Calculations on monoclinic MnCuO<sub>2</sub> in C2/m, No. 12 with RPBE yield a length of lattice vector a of 5.894 Å, a cell length b of 2.910 Å, a cell parameter along the c axis of 5.959 Å and an angle between the a and c axes of 103.55 °. Experiment gives it a = 5.592, b = 2.883, c = 5.892 Å (on the paper's own axes).
Calculations on B1 lanthanum phosphide with r2SCAN yield a formation energy from the elements of -1.82 eV per atom. In the lab, it shows a formation enthalpy of -72.2 kcal/mol, or -1.57 eV/atom (NaCl type).
Calculations on cubic Laves phase Zn<sub>2</sub>Hf with PBE0 yield a V/N of 16.5 Å3/atom. Measurements on it find a volume of 16.34 Å³/atom (diffraction).
With rev-vdW-DF2, we obtain for LBO (lithium triborate) a length of lattice vector a of 8.387 Å, a cell length b of 7.373 Å and a cell parameter along the c axis of 5.220 Å. Experimentally, it has a = 8.439, b = 7.372, c = 5.195 Å (123 K, diffraction, on the paper's own axes).
Calculations on C15 Pt<sub>2</sub>Gd with optB86b-vdW yield a formation energy from the elements of -1.11 eV per atom. As measured, Pt2Gd (Fd-3m) has a formation enthalpy of -299.9 kJ/mol (powder, direct synthesis calorimetry).
Calculations on monoclinic strontium aluminate (at the r2SCAN geometry) with PBE0 yield a theoretical energy band gap of 6.69 eV. Measurements on SrAl2O4 (P21) find an optical gap of 6.5 eV (onset of fundamental absorption in VUV spectra).
With CAM-B3LYP, we obtain for wurtzite zinc sulphide (at the r2SCAN geometry) a theoretical energy band gap of 6.15 eV. In the lab, it shows a band gap of 3.91 eV (2H, 2 K, gap at Gamma).
With LDA, we obtain for samarium orthoaluminate perovskite a high-frequency dielectric constant of 4.42.
Calculations on Ce3Ga3Ge2O10S3 in P-62c with PBEsol yield a V/N of 15.3 Å3/atom.
With r²SCAN+D3, we obtain for rhombohedral chromium trifluoride in R-3c, No. 167 (remark: D3 may have made this false; in its own antiferromagnetic order) a net spin moment of 0.00 μ_B/atom.
Calculations on hexagonal In<sub>2</sub>BP<sub>3</sub>O<sub>12</sub> in P6<sub>3</sub>/m, No. 176 (at the r2SCAN geometry) with QSGW with the vertex yield a theoretical E<sub>g</sub> (direct) of 8.60 eV.
With revPBE, we obtain for EuIn2As2 in P63/mmc a V/N of 29.4 Å3/atom. In experiments on it, the volume is 27.42 Å³/atom (90 K, diffraction).